When Cd3Pb2SeTe4 (I4mm) is calculated with SOGGA11, the average volume per atom is 29.2 Å³ per atom. When Y3CoGaS7 (P63) (no spin) is calculated with SOGGA (remark: doubtful: it includes the strain energy of another functional's geometry), the E − E(FM start) is -244.5 meV per Co atom. We ran SevenNet-0+D3(BJ) (machine-learned potential) on NaLaZr2O6 (R3) and found that its min. optical phonon freq. at Γ (imag. as negative) is 104.1 cm^-1. We ran MACE-MPA-0 (machine-learned potential) on KLuTe2 (R-3m) (on the lattice of KGdTe2) and found that its Voigt–Reuss–Hill shear modulus is 13.14 GPa, its Hill-averaged Young's modulus is 32.48 GPa, its elastic stiffness coefficient c11 is 44.18 GPa, its elastic stiffness coefficient c12 is 10.60 GPa, its elastic stiffness coefficient c13 is 10.78 GPa and its elastic stiffness coefficient c33 is 33.13 GPa. When InP (P63mc) is measured, the band gap is 1.42 eV (nanostructure, 300 K, photoluminescence). We ran r2SCAN+D3(BJ) on wurtzite indium phosphide and found that its calculated energy band gap is 1.11 eV. We ran PBEsol on copper aluminate (CuAl2O4) (Fd-3m) (at a pressure of 6 GPa) and found that its average DOS within approximately ±0.4 eV of the Fermi level is 0.481 states/eV per atom, its electron spin polarization in an energy window around EF is -68.69 % and its max. atomic spin moment ms is 0.639 μ_B. We ran HSE06+D3(BJ) on C6H22Br4N2Sn (P-1) (at 2 GPa) and found that its CBM effective mass is 0.96 m0. Experimentally, Ne (solid) at ambient pressure has a bulk modulus of 1.1 GPa (low-temperature solid). When neon (Ne) (Fm-3m) (at a pressure of 4 GPa) is calculated with rVV10, the bulk modulus K is 25 GPa. When Mg7S2Se2Te3 (R3m) is calculated with r²SCAN, the average volume per atom is 28.1 Å³ per atom. When LaInS2 (R-3m) is calculated with AM05, the average DOS within approximately ±0.2 eV of the Fermi level is 0.451 states/eV per atom and the average Fermi velocity is 5.198 10⁵ m/s. When HfAg2Rb2Te4 (C2/m) ((001) biaxial strain, ε = -1%) is calculated with r²SCAN, the maximum distance from Hf to its first-shell neighbors is 2.954 Å and the out-of-plane strain normal to (001) is 0.771 %. When Cd2Zn6SeSTe6 (Cm) is calculated with HSE06, the average volume per atom is 28.5 Å³ per atom. When CoNi3 (P4/nmm) is calculated with PBEsol+SOC, the calculated energy band gap is 0.00 eV. We ran LDA on PtTi2HfSe8 (P2/m) (under +3.6% shear between [100] and [010]) and found that its average DOS within approximately ±0.4 eV of the Fermi level is 0.364 states/eV per atom. When B2 rhodium aluminide is calculated with HSEsol, the average DOS within approximately ±0.2 eV of the Fermi level is 0.169 states/eV per atom and the average Fermi velocity is 8.351 10⁵ m/s. We ran r²SCAN on WMnSe4 (P2/c) and found that its average DOS within approximately ±0.4 eV of the Fermi level is 0.481 states/eV per atom, its electron spin polarization in an energy window around EF is 10.44 % and its max. atomic spin moment ms is 3.027 μ_B. We ran PET-MAD-S 1.6 (machine-learned potential) on Hg10Au3AgMg2 (Cm) and found that its average volume per atom is 23.0 Å³ per atom. We ran vdW-DF-C09 on MoCuF6 (R-3) and found that its magnetic moment is 0.12 μB per atom. When GaRu8 (I4/mmm) is calculated with PBEsol, the average volume per atom is 13.5 Å³ per atom. We ran LDA on MnPdAuFe (I-4m2) and found that its average DOS within approximately ±0.2 eV of the Fermi level is 1.049 states/eV per atom, its average Fermi velocity is 2.045 10⁵ m/s, its electron spin polarization in an energy window around EF is 57.95 % and its max. atomic spin moment ms is 3.348 μ_B. We ran v2-sregTM on RhLiSi2 (P4/nmm) and found that its calculated energy band gap is 0.00 eV. We ran PBEsol on Cu3Co (Pm-3m) (parallel magnetic moments) and found that its magnetic moment is 0.29 μB per atom. We ran r²SCAN on InZr3N (Pm-3m) (-3% uniaxial strain parallel to [001]) and found that its calculated energy band gap is 0.00 eV. We ran optB88-vdW on ScCuMg2S4 (I-42m) and found that its hole eff. mass (directional harmonic avg.) is 1.947 m0.